First-principles data

Experimentally, C2H2N2S2 (Pbca) has a = 8.249, b = 13.075, c = 8.623 Å (296 K, diffraction, on the paper's own axes). According to r²SCAN+D3(BJ), C2H2N2S2 (Pbca) (at 1.5 GPa) has a lattice parameter a of 7.686 Å, a b of 12.78 Å, a lattice parameter c of 8.356 Å, a theoretical density of 1.913 g cm⁻³, an average nearest-neighbor distance of 1.284 Å and a min. H–1NN distance of 1.042 Å.
Experimentally, C22H18O2 (P-1) has a = 8.128, b = 9.465, c = 10.758 Å (single crystal, 100 K, single-crystal X-ray diffraction, on the paper's own axes). According to rVV10, C$_{22}$H$_{18}$O$_2$ (P-1) (pressure: 1 GPa) has a lattice parameter a of 7.955 Å, a b of 9.235 Å, a theoretical density of 1.470 g cm⁻³, an average nearest-neighbor distance of 1.147 Å, a min. C–1NN distance of 1.085 Å and a maximum first-shell bond length around carbon of 1.520 Å.